First-principles data

ilmenite cadmium titanate | LDA | computed energy band gap: 2.81 eV [measured: CdTiO3 (R-3): band gap = 4.0 eV (film, 151.04 nm, UV-Vis transmission)]
cubic barium zirconate in Pm-3m, +0.8% uniaxial strain along [111] | vdW-DF2 | average volume per atom: 16.0 A^3/atom [measured: unstrained BaZrO3 (Pm-3m): volume = 14.73 Å³/atom (diffraction)]
ScSi2TaO8 in I-4m2 | PBEsol | average volume per atom: 10.4 A^3/atom
GeSi7 in Amm2, +0.5% biaxial strain in the (100) plane | PBE0 | computed minimum direct energy gap: 1.930 eV
CaCd2P2 in P-3m1, at 6 GPa | PBE+D3 (remark: doubtful) | conduction-band effective mass: 0.18 m_0
chromium nitride in P-6m2, on the lattice of WN | MACE-MPA-0 (machine-learned potential) (remark: without LO-TO splitting) | ω_max(Γ): 300 cm⁻¹ [measured: CrN (Fm-3m): highest zone-centre phonon = 403 cm⁻¹ (film, 300 K, far-infrared ellipsometry)]
B5AlN6 in P31m | PBE | conduction-band effective mass: 0.46 m_0
CdZnW2O8 in P2, +2.4% uniaxial strain along [100] | PBEsol (remark: doubtful) | m_h* (harmonic average over directions): 1.043 m_0
cubic strontium titanate in Pm-3m, -2% biaxial strain in the (001) plane | LDA | strain energy per atom: 13.67 meV/atom | half-trace of the in-plane stress tensor (compression negative): -9.572 GPa
ordered Cs2Sn0.5Ge0.5Cl6 in R-3m | PBEsol | average volume per atom: 30.3 A^3/atom
Th5Sb3 in P63/mcm, at 2 GPa | PBEsol | N(E) within ~0.4 eV of E_F: 1.091 states/eV per atom
ScSb3Se2Te4 in Pm | GW (G0W0 from PBE) | computed minimum direct energy gap: 0.898 eV
Na3Cl2Br in P-6m2, +1.5% biaxial strain in the (0001) plane | GW (G0W0 from PBE) | computed minimum direct energy gap: 6.519 eV
VSnS4 in P2/m, -3% biaxial strain in the (100) plane | PBE+D3(BJ) | net magnetization: 0.12 Bohr magnetons per atom
GaAl2B3N6 in Amm2, at 2 GPa | LDA | computed minimum direct energy gap: 1.944 eV
Pb2SnTi3O9 in P4/mmm | PBE | computed minimum direct energy gap: 1.309 eV
LaNiSi in I41md, -3% biaxial strain in the (001) plane | PBEsol | average volume per atom: 19.2 A^3/atom
Sc2InN3 in C2/m, C2/m order with 44% unlike pairs | LAK (remark: doubtful: it includes the strain energy of another functional's geometry) | formation energy per atom: -1.36 eV per atom
WC-type NbN in P-6m2 | PBE | average volume per atom: 10.9 A^3/atom [measured: volume = 10.44 Å³/atom (diffraction)]
Hg5Te3S2 in I4/mmm | PBEsol | N(E) within ~0.2 eV of E_F: 0.461 states/eV per atom
Ca3MnO4 in C2/m, +1% biaxial strain in the (010) plane | r2SCAN | maximum local spin moment: 4.520 μB
TiTaRu2 in Fm-3m | PBEsol | average Fermi velocity: 3.344 10⁵ m/s
Cs2PtI6 in Fm-3m | MACE-MPA-0 (machine-learned potential) | average volume per atom: 46.0 A^3/atom [measured: volume = 38.59 Å³/atom (diffraction)]
fct CoPt, spins alternating (100) planes | PBE | N(E) within ~0.4 eV of E_F: 1.556 states/eV per atom | maximum local spin moment: 1.766 μB | ΔE vs. the FM-initialized calculation: 108.1 meV per Co atom [measured: CoPt (P4/mmm): ordered moment = 1.7 μB (for Co, on a powder)]